First-principles data

When the gas-phase reaction MoCl4(NCMe)2 → MoCl4(NCMe) + MeCN (NCMe: acetonitrile) is calculated with a collision-limit estimate on ωB97M(2)//PBE0-D3(BJ) (remark: not checked against measurements), the upper limit of log10 k∞ (k∞ in s⁻¹) at 200 °C is 11.9 and the upper limit of log10 k∞ (k∞ in s⁻¹) at 300 °C is 12.9.
When bis(ethylcyclopentadienyl)ruthenium adsorbed on a full inhibitor layer of (diethylamino)trimethylsilane (bound by SiMe3(NEt2) + H* → SiC3H9* + C4H11N; 2.8 per nm²), less one molecule per cell, on OH-terminated amorphous SiO$_{2}$ (4.1 OH nm⁻²) (slab cell with a surface area of 1.45 nm²) is calculated with r2SCAN+rVV10 (remark: one patch of a glass that a learned potential made; the slab has a lower form), the shortest carbon–hydrogen distance, from the molecule to an inhibitor is 2.55 Å, the precursor Ru height above the top non-hydrogen atom of the undisturbed layer is 1.2 Å and the Bader charge of the adsorbate is 0.01 e.
We ran r2SCAN+rVV10 on calcium- and tantalum-codoped wurtzite AlN, with 25% and 12.5% of cation sites occupied, respectively (zero external stress, random alloy modelled by one Al$_{30}$Ca$_{12}$Ta$_{6}$N$_{48}$ SQS) and found that its mean Born effective charge of Al, ⊥ c is 2.67 e, its mean Z*$_{33}$ of Al (3 ∥ c) is 2.67 e, its mean Born effective charge of Ta, ⊥ c is 3.94 e, its mean Z*$_{33}$ of Ta (3 ∥ c) is 4.54 e, its mean Born effective charge of Ca, ⊥ c is 2.16 e and its mean Z*$_{33}$ of Ca (3 ∥ c) is 2.30 e.
When gaseous Fe(O2CH)2 (name: bis(formato)iron) is calculated with binary-encounter-Bethe (BEB) theory on Hartree-Fock orbitals with an ωB97M-V threshold (remark: not checked against measurements; Hartree-Fock's electronic state may differ from DFT's), the peak value of the total electron ionisation cross-section Q$_{ion}$ is 11.2 Å² and the electron energy at the ionization cross section maximum is 104 eV.
We ran r2SCAN on an O atom (bonded to 1 Ga and 2 Zn; 3.69 Å from the defect) at interstitial H (charge -1; as a hydroxyl; nearest metals Zn at 2.4 Å, Zn at 2.4 Å, Zn at 2.6 Å, Zn at 2.7 Å and In at 2.7 Å) in amorphous mixed oxide of indium, gallium and zinc in the atomic proportions 1:3:6 (remark: such values missed their lab check; a learned potential made the glass; it may ionize in a larger cell; metals trap two of the electrons, and in HSE06 such forms are almost never as stable as charge +1) and found that its ¹⁷O C_Q is 3.38 MHz and its asymmetry parameter η of the electric field gradient tensor is 0.81.
We ran r2SCAN+rVV10 on initially clean InP(110) after adsorption of 12.2 H atoms per nm² (A = 1.47 nm² per surface cell) (remark: a rebuilt layer, which a real surface needn't reach; from a provisional projection) and found that its ICOHP(H-In), mean for added H bonded to 1 In is -5.00 eV and its average covalent bond order ICOBI between H and In for newly added H bonded to 1 In is 0.89.
When a freestanding (001)-oriented Hf$_{0.5}$Zr$_{0.5}$O$_{2}$ thin film 6 cation layers thick, cut from the ferroelectric orthorhombic Pca2_1 phase ([001] polar axis, Hf and Zr on alternating atomic planes, adsorption of 4 H$_{2}$O per face plus transfer of 1 H⁺ from the positive to the negative face in each 26 Å² cell) is calculated with one-shot HSE06 on r2SCAN+rVV10 orbitals and geometries (remark: this method missed its lab check; some molecules are loosely bound and turn easily; sensitive to the arrangement of H; the k-mesh can miss a band edge), the bulk-referenced IP on the positive side of the polarization is 7.32 eV and the IP (bulk VBM, P⁻ surface) is 7.48 eV.
When interstitial N in zinc-blende GeSi [F-43m] (ordered model, charge -1, no free-carrier scattering, 1e20 defects/cm³, 300 K, relaxation-time approximation) is calculated with r2SCAN + T-matrix and Boltzmann transport (remark: this method missed its lab check on dopants that give free carriers; the real, disordered material conducts heat much less well), the ν at 50% cumulative κ$_{L}$ is 1.5 THz and the phonon mean free path Λ corresponding to a normalized cumulative thermal conductivity of 50% is 690 nm.
When the band of the antisymmetric Mo-F stretch of F bonded to Mo (mixed with the Mo-O stretch of OH bonded to Mo; bend of OH bonded to two Al; the higher in wavenumber of 2 such; one mode per cell) at the reacting site after the step O-MoF5* + H2O → O-MoF4(OH)* + HF (earlier: MoF6 binds at O-H and loses F as HF) on hydroxylated α-Al2O3(0001), with 15.3 bridging OH per nm² (1.4 nm² cell) is calculated with PBEsol (remark: not checked against measurements; the product may have lower forms; less sure, as it couples to atoms that were held), the IR intensity per cell with the field normal to the surface is 1.6 km/mol.
We ran PBEsol on O at the Σ5 (001) twist grain boundary in fcc Rh (one solute atom per 0.72 nm²) (remark: only its sign in r2SCAN was checked against measurements) and found that its free-surface minus interface segregation energy per solute atom (Rice-Wang, negative = embrittling), with the solute at its as-cleaved surface site is -1.90 eV.
When tetragonal (P42/nmc) ZrO$_{2}$ co-doped with Gd on 12.5% and Si on 6.25% of the cation sites, with compensating vacancies on 3.12% of the O sites (zero external stress, random alloy modelled by one Zr$_{26}$Gd$_{4}$Si$_{2}$O$_{62}$ SQS) is calculated with r2SCAN+rVV10 (remark: the tetragonal cell is distorted, and is tetragonal only on average), the mean Born charge of gadolinium is 4.05 e, the mean Born charge of zirconium is 5.35 e, the mean Born charge of silicon is 3.80 e and the mean Born charge of oxygen is -2.63 e.
When a Zn atom (bonded to 4 O at 1.86 to 2.06 Å) in InGaZnO$_{4}$ (amorphous, low density, 5.53 g/cm³) (quenched sample no. 3, free of defects) is calculated with r2SCAN (remark: such values missed their lab check; a learned potential made the glass), the ⁶⁷Zn C_Q is -28.0 MHz and the asymmetry parameter η of the electric field gradient tensor is 0.48.
When a neutral Sr atom interacting with a neutral Zr atom in vacuum (lowest state found, impact parameter b = 0, vs. E$_{cm}$) is calculated with scalar-relativistic PBE0 (remark: not checked against measurements), the minimum internuclear distance at a collision energy of 1 eV is 2.253 Å, the minimum internuclear distance at a collision energy of 3 eV is 2.033 Å, the minimum internuclear distance at a collision energy of 10 eV is 1.745 Å, the minimum internuclear distance at a collision energy of 30 eV is 1.476 Å, the minimum internuclear distance at a collision energy of 100 eV is 1.176 Å and the minimum internuclear distance at a collision energy of 300 eV is 0.908 Å.
We ran optB88-vdW//rev-vdW-DF2 on the reaction TaBr5* + AlCl3* → AlBrCl3* + TaBr4* on Al-terminated Al3Ta(110) (remark: this method puts whole depositions too far uphill) and found that its reaction energy at infinite separation of the adsorbed species is -0.89 eV.
When a freestanding (010)-oriented HfO$_{2}$ thin film 6 cation layers thick, cut from the ferroelectric orthorhombic Pca2_1 phase (polar axis [001], H$_{2}$O-covered surfaces (2 H$_{2}$O/26 Å² each)) is calculated with r2SCAN on r2SCAN+rVV10 geometries (remark: not checked against measurements), the relative energy (references: bulk monoclinic P21/c and free H$_{2}$O, 0 K) is 11.5 meV per cation and the E$_{rel}$ of the parent crystal (reference: bulk monoclinic P21/c) is 61.7 meV per cation.
When wurtzite AlN with Ca on 8.33% of the cation sites and Si on 8.33% of the cation sites ((0001) film at +3% biaxial strain, one quasi-random Al40Ca4Si4N48 cell, uniform polarization reversal through the layered hexagonal structure) is calculated with LDA (remark: the same calculation in r2SCAN+rVV10 missed its lab check; real films switch at far lower fields), the E$_{c}$ (intrinsic, max. path slope, forward) is 23.9 MV/cm and the E$_{c}$ (intrinsic, max. path slope, backward) is 24.0 MV/cm.
We ran rev-vdW-DF2 on the reaction Rh(acac)(CO)2* → Rh(CO)2* + acac* on Al/Rh-terminated RhAl(110) (acac: acetylacetonate) (remark: this method puts whole depositions too far uphill) and found that its reaction energy at infinite separation of the adsorbed species is -0.73 eV.
When a Ti interstitial defect (Ti$_{i}$) in GaN (Q = +3, S = 1/2, point group ~Cs) is calculated with r2SCAN on HSE06 geometries, the net spin magnetization summed over all Ga sites is 0.08 electrons, the net spin magnetization summed over all N sites is 0.10 electrons and the net spin magnetization summed over all Ti sites is 0.81 electrons.
We ran ωB97M-V/C-PCM//B3LYP-D4 on the aqueous cleavage of the Si-N bond of Si(OPO(OH)2)(OH)2-NHSiH3 (a cluster model of nitride in phosphoric acid) by acid hydrolysis with H3O⁺ (associative pathway, 3 additional explicit waters, etchant concentration 1 mol/L) (remark: this method missed its lab check; ωB97M-V's Si-N barriers are far below those from measured etch rates) and found that its ΔG‡ at 25 °C (maximum rise in G from the reactants or any prior minimum) is 26.3 kJ/mol and its log10 of the Eyring rate constant per bond (s⁻¹) at 25 °C and 1 M etchant is 8.2.
We ran RPBE ΔSCF on r2SCAN+rVV10 geometries on a surface Ir atom (bonded to 9 Ir, and to B of the adsorbate; 0.1 Å above the adsorbate-free surface's top heavy atom) beside reacted BH3 (split into BH (on Ir) and 2 × H (on Ir)) on bare Ir(111) (coverage 0.98 per nm²) (remark: its lab check passed, but had no case like this; other products may be lower) and found that its Ir 4f7/2 core-level binding energy relative to E$_{F}$ (calibrated against one experimental peak) is 60.40 eV and its Ir 4f7/2 chemical shift referenced to the substrate's own Ir 4f7/2 line is -0.41 eV.
We ran harmonic transition-state theory on optB88-vdW//rev-vdW-DF2 on Al(N(CH$_{3}$)$_{2}$)(C$_{2}$H$_{5}$)$_{2}$(ad) dissociation to Al(C$_{2}$H$_{5}$)$_{2}$(ad) + N(CH$_{3}$)$_{2}$(ad) over Al$_{3}$Ti(110) (Al termination) (remark: the same calculation in rev-vdW-DF2 missed its lab check on barriers) and found that its log10 k$_{f}$(200 °C) in s⁻¹ is 2.6, its log10 k$_{f}$(300 °C) in s⁻¹ is 4.5, its log10 k$_{f}$(400 °C) in s⁻¹ is 5.8, its log10 k$_{b}$ (s⁻¹ per site, unit coverages) at 300 °C is 4.3 and its log10 of the reactive sticking coefficient at 300 °C is 0.0.
We ran HSE06 on substitutional As on the Zn site (As$_{Zn}$) in ZnO (charge +2, spin 1/2, about C3v symmetry, nucleus: As with 4 O at 1.79 to 1.86 Å, part of the defect and with the most spin) (remark: this charge is never the stable one) and found that its ⁷⁵As nuclear quadrupole coupling constant is -20.5 MHz, its η$_{Q}$ is 0.00, its local spin population from Voronoi analysis is 0.218 electrons, its s-projected spin magnetization within the atom's PAW sphere is 0.191 electrons and its spin-up minus spin-down p occupation in the atom's PAW sphere is -0.016 electrons.
When gaseous ZrCl2 (name: zirconium dichloride) is calculated with ωB97X-D3(BJ), the zirconium–chlorine distance (centre to ligand) is 2.353 Å and the angle Cl-Zr-Cl is 146 deg.
We ran ωB97M-V//ωB97X-D3(BJ) on gaseous Pt(CO)(NCMe) (name: (acetonitrile)(carbonyl)platinum) (remark: not checked against measurements) and found that its IP_ad is 7.50 eV.
We ran r2SCAN+rVV10 on the reaction N-H* + MoCl5 → N-MoCl4* + HCl on NH-covered TiN(111) with one group on every site that the next nitrogen layer would occupy (slab cell with a surface area of 0.93 nm²) and found that its Bader charge on the reacting H atom in the transition state is 0.34 e, its Bader charge on the reacting Mo atom in the transition state is 1.71 e and its Bader charge on the reacting Cl atom in the transition state is -0.31 e.
When Li2CuSn2 (I41/amd) is measured, a = 4.426, c = 19.409 Å (single crystal, single-crystal X-ray diffraction). When tetragonal Li$_{2}$CuSn$_{2}$ [I4$_{1}$/amd] is calculated with r2SCAN, the unit cell dimension a is 4.420 Å and the unit cell dimension c is 19.283 Å.
We ran rev-vdW-DF2 on SiHOH* dissociation into OH* and SiH* on Mo(321) (remark: this method missed its lab check; further bonds break past the saddle) and found that its reaction barrier measured from the adsorbed reactant is 0.21 eV.
When the elementary step CH$_{3}$O* + * → CH$_{3}$* + O* on Co(0001) is calculated with optB88-vdW//rev-vdW-DF2 (remark: not checked against measurements), the reaction energy at infinite separation of the adsorbed species is -0.39 eV.
We ran HISS + transition-state theory with a kT/h prefactor on vacant O site near the boundary between non-crystalline HfO$_{2}$ and non-crystalline In$_{3}$GaZn$_{2}$O$_{8}$ (2.8 Å into the amorphous In3GaZn2O8 from interface 2, total charge +1, reaction: H in the O vacancy → the vacancy + H on a nearby anion) (remark: one path at one site in one model; the products have a lower arrangement; not checked against measurements) and found that its log10 of the reverse-reaction rate per second with zero-point vibrational energy correction, 125 °C is 2.2 and its log10 of the reverse-reaction rate per second with zero-point vibrational energy correction, 400 °C is 6.8.
We ran ωB97M-V//ωB97X-D3(BJ) on the gas-phase dissociative ionization e⁻ + GaF(NH2) → GaF + NH2⁺ + 2 e⁻ (remark: not checked against measurements) and found that its 0 K thermochemical threshold energy is 12.23 eV.
We ran r2SCAN on an O atom (bonded to 1 In and 3 Zn; 3.83 Å from the defect) at an O vacancy (charge 0; the missing O was bonded to 3 In and 1 Zn; nearest metals In at 2.0 Å, In at 2.0 Å, In at 2.7 Å, Zn at 2.7 Å and Zn at 2.9 Å) in indium zinc oxide (amorphous, 1 In per 3 Zn) (remark: not checked against measurements; a learned potential made the glass; it may ionize in a larger cell; with the core hole its sign may differ) and found that its initial-state O 1s core-level shift (CLS) from the mean O binding energy in the defect-free film is 0.25 eV and its initial-state O 1s core-level shift (CLS) from the same atom's binding energy in the pristine structure is -0.16 eV.
We ran r2SCAN-D4//ωB97X-D3(BJ) on the vapor-phase conversion of MoF$_{6}$ and Al(CH$_{3}$)$_{2}$Cl into MoClF$_{5}$ and Al(CH$_{3}$)$_{2}$F by exchange of ligands (remark: not checked against measurements) and found that its reaction enthalpy ΔH$_{r}$ (298 K) is 5.6 kJ/mol.